First-principles data

crystal & space group & system & functional & remark & result & experiment \\
\hline
cubic HgS4Zn3 & P-43m, cubic & mercury-site cadmium, on 1 of 4 sublattice sites & LDA & - & theoretical width of the largest electronic gap close to EF 1.165 eV; theoretical electronic gap between occupied and empty levels 1.165 eV & - \\
orthorhombic MgO2Zn & Cmmm, orthorhombic & neutral vacant zinc site (site 2 of 2), 24-site supercell & r2SCAN+D3(BJ)-ATM & doubtful: the moment doesn't fit the electron count, so bands are partly filled on this k-mesh & theoretical width of the largest electronic gap close to EF 2.435 eV; theoretical electronic gap between occupied and empty levels 0.000 eV & Mg0.5Zn0.5O (alloy): band gap 4.5 eV (film, metastable solid solution) \\
1T-hafnium disulphide & - & hafnium-site palladium, on 1 of 9 sublattice sites & HSE06 & - & theoretical width of the largest electronic gap close to EF 1.519 eV; theoretical electronic gap between occupied and empty levels 1.519 eV & undoped HfS2 (P-3m1): band gap 1.96 eV (indirect) \\
orthorhombic MgO3Zn2 & C2221, orthorhombic & - & GW (G0W0@HSE06) & - & theoretical width of the largest electronic gap close to EF 3.956 eV; theoretical electronic gap between occupied and empty levels 3.956 eV & MgO3Zn2 (alloy, P63mc): band gap 3.99 eV (film, optical transmission) \\
orthorhombic CdPb2S4Sn & Pmm2, orthorhombic & neutral vacant sulfur site (site 2 of 4), 32-site supercell & HSE06 & - & theoretical width of the largest electronic gap close to EF 0.271 eV; theoretical electronic gap between occupied and empty levels 0.271 eV & - \\
fergusonite lanthanum niobate & C2/c, monoclinic & lanthanum-site potassium, on 1 of 4 sublattice sites & DD-RSH-CAM & doubtful & theoretical width of the largest electronic gap close to EF 2.893 eV & undoped LaNbO4 (monoclinic fergusonite, C2/c): band gap 4.35 eV (powder, UV-vis diffuse reflectance) \\
stannite Cu2SiTe4Zn & - & - & DD-RSH-CAM & - & theoretical width of the largest electronic gap close to EF 1.203 eV; theoretical electronic gap between occupied and empty levels 1.203 eV & band gap 1.47 eV (tetragonal) \\
rhombohedral Ge3N8Si3 & R3, rhombohedral & germanium-site gallium, on 1 of 6 sublattice sites & HSE06 & - & theoretical width of the largest electronic gap close to EF 4.069 eV; theoretical electronic gap between occupied and empty levels 0.000 eV; total magnetization of the cell 1 Bohr magnetons; maximum spin magnetic moment on a single atom 0.223 Bohr magnetons & - \\
wurtzite gallium(III) nitride & - & gallium-site gold, x_Au = 12.5% & PBEsol & - & theoretical width of the largest electronic gap close to EF 0.784 eV; theoretical electronic gap between occupied and empty levels 0.000 eV & undoped GaN (P63mc): band gap 3.39 eV (300 K) \\
gamma-Si3N4 & Fd-3m & - & HSE06 & - & theoretical width of the largest electronic gap close to EF 4.808 eV; theoretical electronic gap between occupied and empty levels 4.808 eV & band gap 5.05 eV (γ, spinel) \\
HfGe2SiO8 & C2/m & neutral Hf-on-Ge antisite, 24-atom cell & mTASK & - & theoretical width of the largest electronic gap close to EF 5.154 eV; theoretical electronic gap between occupied and empty levels 5.154 eV & - \\
monoclinic InK2O4Tl & P2/m, monoclinic & - & HSE06 & - & theoretical width of the largest electronic gap close to EF 2.552 eV; theoretical electronic gap between occupied and empty levels 2.552 eV & - \\